First-principles data

compound & symmetry & system & theory & remark & result & experiment \\
\hline
orthorhombic ZrGe$_2$SiO$_8$ & Cmm2, orthorhombic & - & DFT (PBEsol) & - & mass per unit volume 5.513 g cm⁻³; avg. NN distance r$_{NN}$ 1.854 Å; unit cell dimension a 6.262 Å; b-axis lattice constant 6.418 Å; cell length c 5.883 Å; avg. NN distance at the Zr site (6 neighbors) 2.051 Å & - \\
orthorhombic MoZrSiGe & Pmmm, orthorhombic & at 3 GPa & DFT (PBEsol) & - & volume per atom 15.9 Å³/atom & - \\
NaCl-type CuO & - & at 12 GPa & DFT (PBEsol) & without LO-TO splitting & highest Γ-point phonon frequency 425 cm-1 & CuO (monoclinic tenorite, C2/c) at ambient pressure: highest zone-centre phonon 633.5 cm⁻¹ (powder, in situ Raman) \\
orthorhombic BeCdSSe & Pmm2, orthorhombic & - & DFT-LDA & - & ε$_∞$ (isotropic average) 6.587; direction-averaged n(0) 2.567 & - \\
zincblende AlN & - & +1.5% uniaxial strain along [111], other dimensions held & B3PW91 & - & theoretical lowest direct band-gap energy E$_{dir}$ 5.707 eV & AlN (F-43m): smallest direct gap 5.93 eV (film, spectroscopic ellipsometry) \\
monoclinic Al$_3$GaSb$_2$As$_2$ & Pm, monoclinic & +2% uniaxial strain along [010], other dimensions held & HSE06@PBE & - & theoretical lowest direct band-gap energy E$_{dir}$ 0.924 eV & - \\
BaCeNCl3 & Ima2 & +1.2% biaxial strain in the (001) plane & DFT (PBE) & - & unit cell dimension a 6.297 Å; b-axis lattice constant 6.919 Å; cell length c 14.70 Å; mass per unit volume 4.125 g cm⁻³; avg. NN distance r$_{NN}$ 2.684 Å; minimum distance from N to its nearest neighbors 2.122 Å & - \\
vacancy-ordered double perovskite PtRb$_2$Cl$_6$ & Fm-3m, cubic & - & DFT-LDA & - & volume per atom 24.2 Å³/atom & volume 26.82 Å³/atom (diffraction) \\
CdTe & - & - & PET-OMat-S (machine-learned potential) & - & G$_H$ 12.67 GPa; VRH Young's modulus 33.85 GPa; C$_{11}$ 44.07 GPa; C$_{12}$ 29.29 GPa; C$_{44}$ 18.19 GPa & shear modulus 13.9 GPa (polycrystal), Young's modulus 37 GPa (zincblende), C11 53.5 GPa (cubic), C12 37.4 GPa (single crystal, 300 K), C44 19.9 GPa (cubic, single crystal) \\
orthorhombic NbAlO$_4$ & Pbcn, orthorhombic & - & r2SCAN meta-GGA & - & min. optical phonon freq. at Γ (imag. as negative) 90.72 cm-1; ε$_∞$ (isotropic average) 5.021; direction-averaged n(0) 2.241 & - \\
orthorhombic TaSi$_3$Ge$_4$ & Amm2, orthorhombic & - & GFN1-xTB (tight binding) & - & density of states within about 0.2 eV of the Fermi energy 0.813 states/eV per atom; G$_H$ 18.70 GPa; VRH Young's modulus 51.90 GPa; VRH Poisson's ratio 0.388; longitudinal sound velocity v$_l$ (polycrystalline) 4.486 km s⁻¹; polycrystalline transverse sound velocity 1.919 km s⁻¹ & - \\
rhombohedral PtMoK$_4$F$_{12}$ & R-3m, rhombohedral & - & r2SCAN meta-GGA & doubtful: it includes the strain energy of another functional's geometry & formation enthalpy -2.63 eV/atom & - \\
trigonal Bi$_6$Te$_5$Se & P3m1, trigonal & -1% biaxial strain in the (0001) plane & PBE+D3(BJ) & - & unit cell dimension a 4.344 Å; cell length c 23.92 Å; mass per unit volume 8.372 g cm⁻³; avg. NN distance r$_{NN}$ 3.074 Å; minimum distance from Bi to its nearest neighbors 3.042 Å; longest center-to-vertex distance in the Bi coordination polyhedron 3.238 Å & - \\
trigonal GaCaLiAs$_2$ & P3m1, trigonal & -2.4% biaxial strain in the (0001) plane & DFT (PBEsol) & - & volume per atom 20.1 Å³/atom & - \\
PdNiSi2 & Pmn21 & - & PET-OMat-S (machine-learned potential) & - & volume per atom 13.6 Å³/atom & - \\
monoclinic NbTa$_5$N$_6$ & Cm, monoclinic & at 20 GPa & DFT (PBE) & - & density of states within about 0.4 eV of the Fermi energy 0.105 states/eV per atom & - \\